Task: estimate the PBEsol+D3 result for Cd3Be3SSe5 [P3m1] (-1.5% biaxial strain in the (0001) plane).
Answer: mean electron mass 0.14 electron masses

Task: estimate the LDA result for ordered Ga0.25Al0.75N [Pmm2, #25].
Answer: calculated band gap 2.63 eV
As measured, Ga0.25Al0.75N (alloy, wurtzite, P63mc) has a band gap of 5.25 eV (film, 300 K, deep-UV photoluminescence).

Q: What does rSCAN give for ordered Zr0.5Ti0.5N [P-6m2, #187] (remark: doubtful)?
A: The mean Fermi velocity is 4.149 10⁵ m/s.

Q: What does PBE+D3 give for SnSi5C6 [P3m1] (-0.8% biaxial strain in the (0001) plane)?
A: The volume is 11.1 Å³ per atom.

Task: estimate the mBJ result for Pb3Zn2S3Se2 [Cm, #8].
Answer: hole mass (harmonic mean over directions) 0.982 m_e

Task: estimate the WC result for ordered Si0.5Ge0.5 [Pmna, #53] (-2% biaxial strain in the (001) plane).
Answer: calculated smallest direct gap 0.612 eV

Task: estimate the r2SCAN result for orthorhombic BaI2 [Pnma, #62] (remark: without LO-TO splitting).
Answer: top optical phonon 104 cm⁻¹

Q: What does PET-OMat-S (machine-learned potential) give for Li2SnWO6 [R3, #146] (remark: without LO-TO splitting)?
A: The top optical phonon is 830 cm⁻¹.

Q: What does PBE give for CoNiSi [F-43m, #216] (on the lattice of PtNiSi) (remark: without LO-TO splitting)?
A: The top optical phonon is 241 cm⁻¹.

Task: estimate the PBE result for Zn2TiGeO6 [R3] (on the lattice of Zn2SnGeO6) (remark: doubtful).
Answer: mean electron mass 0.85 electron masses

Task: estimate the rSCAN result for PbHgS2 [R-3m, #166].
Answer: energy of formation -0.35 eV per atom

Q: What does PBE0@PBE give for GeBiSb3Te7 [P3m1, #156] (-0.75% biaxial strain in the (0001) plane) (remark: doubtful: the step to a band edge, which was taken from another method's bands, may not hold here)?
A: The calculated band gap is 1.19 eV.

Q: What does LDA give for Cu3Sn [P63/mmc, #194] (remark: doubtful)?
A: The density of states within about 0.2 eV of the Fermi level is 0.279 states/eV per atom.

Q: What does PET-OMat-S (machine-learned potential) give for ordered Cd0.5Zn0.5Te [P-4m2, #115] (+2.4% biaxial strain in the (110) plane, other dimensions held)?
A: The lowest optical phonon at the zone centre (negative if imaginary) is 47.03 cm⁻¹.

Task: estimate the PBEsol result for zinc-blende HgSe (+1.2% biaxial strain in the (111) plane).
Answer: lowest optical phonon at the zone centre (negative if imaginary) 120.8 cm⁻¹

Task: estimate the PBE result for Ru2Ni [P-3m1, #164].
Answer: elastic constant C13 120.3 GPa, elastic constant C33 490.4 GPa, elastic constant C44 106.7 GPa, Drude plasma energy (mean over directions) 7.249 eV, Drude plasma energy (in the basal plane) 7.791 eV and resistivity times mean free path, ρλ (mean over directions) 4.450 10⁻¹⁶ Ω m²

Q: What does LDA give for Li7Mn4RhO12 [C2, #5]?
A: The net moment is 0.58 μB per atom.

Task: estimate the PBE+D3(BJ) result for hexagonal ZnIn2S4 [P63mc, #186] (-3% uniaxial strain along [1-100], other dimensions held) (remark: without LO-TO splitting).
Answer: top optical phonon 377 cm⁻¹

Q: What does r2SCAN+rVV10 give for ordered TiS0.25Se1.75 [P3m1, #156] (remark: doubtful: it includes the strain energy of another functional's geometry)?
A: The energy of formation is -1.19 eV per atom.

Task: estimate the PBE result for ordered Cd0.5Zn0.5SnO3 [R3, #146] (R3 order with 77% unlike pairs).
Answer: density 6.769 g/cm³, mean distance to the nearest neighbour 2.082 Å, lattice constant a 5.485 Å and lattice constant c 28.88 Å

Q: What does SevenNet-0 (machine-learned potential) give for Fe2Co2PtNi [P4mm] (+3.6% biaxial strain in the (001) plane, other dimensions held)?
A: The energy relative to the unstrained cell is 35.95 meV/atom and the mean in-plane stress, positive in tension is 12.94 GPa.

Task: estimate the rVV10 result for SrCePdO4 [I4mm, #107] (remark: doubtful: it includes the strain energy of another functional's geometry).
Answer: energy of formation -2.35 eV per atom

Task: estimate the PBEsol result for Cs2CoSe2 [Ibam, #72] (-0.8% biaxial strain in the (100) plane) (remark: not the ground state).
Answer: largest spin moment on one atom 2.139 μB and mean in-plane stress, positive in tension 0.098 GPa

Task: estimate the TPSS result for a sheet of La2GeBr2 (+0.8% biaxial strain in its plane).
Answer: electron affinity 4.25 eV

Task: estimate the PBE result for TaIrO4 [Cmmm, #65].
Answer: bulk modulus 250 GPa

Q: What does PBEsol give for Be2C [Fm-3m] (remark: without LO-TO splitting)?
A: The top optical phonon is 708 cm⁻¹.

Q: What does PBEsol give for Na2PF [P3, #143] (+0.75% uniaxial strain along [0001])?
A: The mean transverse strain is -0.302 %.

Q: What does PBE+D4 give for InAl2As3 [P3m1, #156]?
A: The elastic constant C33 is 129.9 GPa and the elastic constant C44 is 30.34 GPa.

Task: estimate the PBE result for TiCo6Ge6 [P6/mmm, #191].
Answer: density of states within about 0.4 eV of the Fermi level 0.745 states/eV per atom

Q: What does PBE give for ordered Sn0.5Ge0.5O2 [I41/a, #88]?
A: The volume is 10.8 Å³ per atom.

Q: What does HSEsol give for an ultrathin sheet of PbSb2Te4?
A: The electron affinity is 4.32 eV.

Task: estimate the PBEsol result for CoNiSi2 [Pmn21, #31].
Answer: volume 11.6 Å³ per atom